Computed values

We ran DFT-PBEsol on cubic Zn3Mn (space group #221) (remark: not the ground state) and found that its mass density is 7.995 g/cc, its average nearest-neighbor distance is 2.642 Å, its a-axis length is 3.736 Å and its mean bond length between the Mn site and its 12 nearest neighbours is 2.642 Å. As measured, Zn3Mn (Pm-3m) has a = 3.86 Å (diffraction). We ran DFT-PBEsol on orthorhombic NbTiSi4 (space group #38) and found that its mass density is 4.909 g/cc, its average nearest-neighbor distance is 2.502 Å, its a-axis length is 3.575 Å, its lattice parameter b is 3.523 Å, its cell length c is 13.60 Å and its mean bond length between the Nb site and its 10 nearest neighbours is 2.698 Å.